When Gd2S3-type Y2O3 (space group Pnma) (-3% uniaxial strain along [010]) is calculated with PBEsol, the average volume per atom is 12.4 A^3/atom. As measured, unstrained Y2O3 (Ia-3) has a volume of 15.07 Å³/atom (298 K, diffraction).
We ran rMS-RPBEl on MnPd (space group P4/mmm) and found that its N(E) within ~0.4 eV of E_F is 0.403 states/eV per atom and its maximum atom-resolved spin moment is 3.943 μ_B. Experiment gives MnPd (CuAuI type, P4/mmm) an ordered moment of 4.4 μB (for Mn, 298 K, neutron diffraction).
We ran MACE-MPA-0 (machine-learned potential) on Ti2Ag5 (space group R-3m) and found that its arithmetic mean of the Voigt and Reuss shear moduli is 21.53 GPa, its aggregate Young's modulus Y (VRH) is 59.75 GPa, its elastic modulus C11 is 128.7 GPa, its elastic modulus C12 is 72.09 GPa, its elastic modulus C13 is 61.81 GPa and its elastic modulus C33 is 148.0 GPa.
We ran HSE06 on ScCoBC (space group Pm) (Pm-ordered, unlike-pair fraction 33%) (remark: doubtful: it includes the strain energy of another functional's geometry) and found that its E − E(Pmm2 ordering) is -16.68 meV/atom.